Calculated properties

* Sr$_3$Sc$_2$O$_5$Te (space group P4/mmm, #123): HSE06 calculated E$_g$^dir 3.37 eV, calculated band gap with SOC 3.09 eV, calculated direct gap E$_g$,dir with spin-orbit coupling included 3.09 eV
* BiHg$_4$Se$_2$Cl$_5$ (space group P2$_1$/c, #14): r²SCAN+rVV10 calculated E$_g$^dir 2.70 eV, calculated band gap with SOC 2.16 eV [experimental value: band gap = 2.53 eV (powder, diffuse reflectance)]
* La$_2$NiSiI$_2$ (space group P3m1, #156): HSE06 calculated E$_g$^dir 0.80 eV, calculated band gap with SOC 0.50 eV, calculated direct gap E$_g$,dir with spin-orbit coupling included 0.79 eV
* SrHI (space group P4/nmm): HSE06 calculated E$_g$^dir 4.20 eV, calculated band gap with SOC 3.93 eV, calculated direct gap E$_g$,dir with spin-orbit coupling included 4.04 eV